Calculated properties

Within DFT (PBE), Fe10HoMo2 (Immm) is found to have a V/N of 13.2 Å³/atom.
MoS3SeW (P3m1) (uniaxial strain ε = -3.6% along [0001]) was studied in HSE06@PBE, where its theoretical electronic band gap equals 0.90 eV.
AuO2 (Fd-3m) was studied in MACE-MPA-0 (machine-learned potential), where its lowest zone-center optical phonon frequency (negative if imaginary) equals 103.8 cm⁻¹.
Within DFT (PBEsol), Re2SSeTe2 (P3m1) is found to have a density of electronic states g(E) within roughly 0.2 eV on either side of the Fermi level of 0.931 states/eV per atom.
Within DFT (PBEsol), VNbS4 (Cmmm) is found to have a unit cell dimension a of 8.216 Å, a lattice parameter b of 8.277 Å, a lattice parameter c of 3.216 Å, a mass per unit volume of 4.132 g/cm3, a mean NN distance of 2.330 Å and a shortest V nearest-neighbor distance of 2.289 Å.
CrHf2N4Ti (P2/m) (+3% (100) biaxial strain, out-of-plane dimension fixed) was studied in DFT (PBEsol), where its magnetic moment per atom equals 0.18 Bohr magnetons per atom.
Within DFT (PBEsol), Cd2STe3Zn2 (Cm) is found to have a V/N of 28.2 Å³/atom.
Ag5CuIn2 (Pm) was studied in DFT (PBEsol), where its mass per unit volume equals 10.12 g/cm3, its mean NN distance equals 2.835 Å, its unit cell dimension a equals 4.993 Å, its lattice parameter b equals 4.664 Å, its lattice parameter c equals 5.868 Å and its β (conventional cell) equals 90.43 °.
La4FeRu3Si4 (I-42m) was studied in SevenNet-l3i5 (machine-learned potential), where its K_0 equals 66 GPa.
Within SCAN, C2Ge2PbSi3 (Amm2) is found to have a density of electronic states g(E) within roughly 0.2 eV on either side of the Fermi level of 0.226 states/eV per atom.
B2CCdSn (Ima2) (at a pressure of 9 GPa) was studied in MACE-MPA-0 (machine-learned potential), where its V/N equals 14.7 Å³/atom.
Within DFT (PBEsol), Ga8GdRu4 (I4/mmm) ((001) biaxial strain, ε = -1.5%) is found to have a density of electronic states g(E) within roughly 0.4 eV on either side of the Fermi level of 0.641 states/eV per atom, a spin polarisation near the Fermi level of -0.55 %, a highest spin moment of any atom of 6.784 Bohr magnetons, an E_strained − E_unstrained of 5.541 meV per atom and an average in-plane stress (tensile positive) of -3.983 GPa.
MnS (Cmc21) was studied in DFT (PBEsol), where its V/N equals 19.4 Å³/atom. As measured, MnS (F-43m) has a volume of 21.95 Å³/atom (diffraction).
Within DFT (PBEsol), a two-dimensional crystal of tin(IV) sulfide is found to have a conduction band minimum below the vacuum level of 5.21 eV.
LiO4V2 spinel (uniaxial strain ε = -1.5% along [001]) was studied in DFT (PBEsol), where its density of electronic states g(E) within roughly 0.4 eV on either side of the Fermi level equals 0.645 states/eV per atom, its spin polarisation near the Fermi level equals 62.20 %, its highest spin moment of any atom equals 0.938 Bohr magnetons, its E_strained − E_unstrained equals 1.007 meV per atom and its σ_uniaxial (tensile > 0) equals -2.127 GPa.
MoRu6W (P-6m2) was studied in r2SCAN+rVV10, where its theoretical electronic band gap equals 0.00 eV.
HfN3TiZr (P3m1) ((0001) biaxial strain, ε = -0.8%) was studied in DFT (r2SCAN), where its V/N equals 11.0 Å³/atom.
Within DFT (r2SCAN), a two-dimensional crystal of Al2SSe (biaxially strained in plane by +2%) is found to have a VBM depth below vacuum of 6.09 eV.
Within RPBE, Cd6HgTe7 (R3m) is found to have an orientationally averaged effective hole mass (harmonic average) of 0.129 m_e.
NiPtAg2Ru4 (P4/mmm) was studied in DFT (PBE) (remark: doubtful: it includes the strain energy of another functional's geometry), where its heat of formation equals 0.65 eV per atom.
A two-dimensional crystal of HfS3Se3W2 (biaxially strained in plane by +1.5%) was studied in DFT (LDA), where its theoretical electronic band gap equals 0.24 eV.
A two-dimensional crystal of gold monobromide was studied in hybrid DFT (HSE06), where its theoretical smallest valence-to-conduction band gap at the same k-point equals 1.476 eV.
Within DFT (r2SCAN), bcc wolfram ((110) biaxial strain, ε = -1.5%) is found to have a density of electronic states g(E) within roughly 0.2 eV on either side of the Fermi level of 0.434 states/eV per atom and an average Fermi velocity of 8.702 10⁵ m/s.
BiCd2 (P6_3/mmc) was studied in MACE-MPA-0 (machine-learned potential), where its V/N equals 27.1 Å³/atom.
Al2GaInSb4 (Cm) was studied in DFT (PBEsol), where its V/N equals 30.2 Å³/atom.
Within DFT (PBE), half-Heusler lithium zinc phosphide ((001) biaxial strain, ε = +2%) is found to have a lowest zone-center optical phonon frequency (negative if imaginary) of 210.9 cm⁻¹.
Within DFT (PBEsol), caesium dibromochloride (P4/mmm) (remark: doubtful) is found to have an average electron effective mass of 0.25 m_e.
Within PET-MAD-S 1.6 (machine-learned potential), CuPb2Se6W (I4/m) is found to have a V/N of 23.7 Å³/atom.
NaPO3 (R3m) was studied in GW (G0W0@PBE), where its theoretical electronic band gap equals 5.90 eV.
Within hybrid DFT (HSE06), MoSSe (P-6m2) (-2.25% (0001) biaxial strain, out-of-plane dimension fixed) is found to have a theoretical smallest valence-to-conduction band gap at the same k-point of 1.740 eV.
Within PET-OMAD-S (machine-learned potential), N4NbTi3 (Cmmm) is found to have a heat of formation of -1.77 eV per atom.
Ba2SnZrO6 (P4/mmm) was studied in DFT (PBE) (remark: doubtful), where its orientationally averaged effective hole mass (harmonic average) equals 1.260 m_e.